Ba4CuAuAs2 (P4/mmm) (1 + 1 superlattice) was studied in AM05, where its effective mass of electrons equals 0.13 m_e.

Within BEEF-vdW, NiSnN2 (I-42d) is found to have a reflectivity at 589 nm of 47.18 %, an index of refraction at 589 nm of 1.791, an extinction coefficient κ (λ = 589 nm) of 2.403, an index of refraction at 193 nm of 1.500 and an extinction coefficient κ (λ = 193 nm) of 1.290.

Within HSE06 hybrid DFT, CaLaCu2Ge4 (Amm2) is found to have a calculated bandgap of 0.00 eV.

Within RPA@r2SCAN, TiCo2P2 (P-3m1) is found to have an E_f of -0.71 eV/atom.

Within LAK, TaAl2 (Pnma) is found to have a DOS within ~0.4 eV of EF of 0.350 states/eV per atom.

Within MS2, HfZrB4 (P6/mmm) (m/n superlattice, m = 1, n = 1) is found to have a DOS within ~0.4 eV of EF of 0.100 states/eV per atom.

Hf2Ti2Fe3Ir (P4mm) (m/n superlattice, m = 2, n = 2) was studied in PET-OMat-S (machine-learned potential), where its modulus of rigidity (Hill average) equals 66.89 GPa, its Hill-averaged Young's modulus equals 177.8 GPa, its ω_max(Γ) of the simulation cell equals 312.1 cm⁻¹, its Poisson's ratio (Hill) equals 0.330, its vL (polycrystal) equals 4.798 km s⁻¹ and its S-wave velocity of the polycrystalline material equals 2.419 km s⁻¹.

Cr2Co2AlGa (Aem2) (m/n superlattice, m = 2, n = 2) was studied in GGA-PBEsol, where its V/N equals 11.5 Å³/atom.

Within GGA-PBEsol, Ru2CuAl2 (I4mm) is found to have a V/N of 13.0 Å³/atom.

Within rev-vdW-DF2, Ir2TeSeF2 (P3m1) (m/n superlattice, m = 1, n = 1) (remark: doubtful) is found to have an effective mass of electrons of 1.54 m_e.

Within GGA-PBEsol, Be8CoIrAl2 (P-4m2) (m/n superlattice, m = 1, n = 1) is found to have an E_f of -0.46 eV/atom.

Within PET-OMat-S (machine-learned potential), Li2ReS3 (R-3c) is found to have an E_f of -0.71 eV/atom.

In experiments on Ni3Mn (Pm-3m), the volume is 11.60 Å³/atom (diffraction). L12 Ni3Mn was studied in PET-OMat-S (machine-learned potential), where its V/N equals 11.2 Å³/atom.

In experiments on NiO (Fm-3m), the volume is 9.11 Å³/atom (diffraction). nickel(II) oxide (P42/mmc) was studied in HSE06 hybrid DFT, where its V/N equals 9.7 Å³/atom.

Pd2B (I4/mcm) was studied in r2SCAN meta-GGA, where its DOS within ~0.4 eV of EF equals 0.364 states/eV per atom.

MgZnC (P3m1) (m/n superlattice, m = 3, n = 3) was studied in SevenNet-l3i5 (machine-learned potential), where its modulus of rigidity (Hill average) equals 71.79 GPa, its Hill-averaged Young's modulus equals 179.4 GPa, its Poisson's ratio (Hill) equals 0.250, its vL (polycrystal) equals 6.802 km s⁻¹, its S-wave velocity of the polycrystalline material equals 3.928 km s⁻¹ and its Debye temperature derived from elastic moduli equals 565.5 K.